First-principles data

At the r2SCAN+rVV10 level, AuSe (P42/mmc, no. 131) (spin-restricted) shows a volume of 25 Å³/atom. In the lab, AuSe (C2/m) shows a volume of 23.02 Å³/atom (diffraction).
According to r2SCAN meta-GGA, CuGe3MgN5 (Cmcm, no. 63) has a volume of 13 Å³/atom.
At the r2SCAN meta-GGA level, CuF6ScSr (P-62m, no. 189) shows a volume of 13 Å³/atom.
At the r2SCAN+rVV10 level, Sc2Ge2NF13 (P-1) shows a volume of 13 Å³/atom.
At the r2SCAN+U level, HfO4Ti (P-421m, no. 113) shows a volume of 11 Å³/atom.
At the r2SCAN+rVV10 level, SiTeSe (I212121) shows a volume of 29 Å³/atom.
At the r2SCAN+U level, Fe2GeNi3O8 (R-3m, no. 166) shows a volume of 10 Å³/atom.
According to r2SCAN+rVV10, MoSn2Te5 (Cm, no. 8) has a volume of 30 Å³/atom.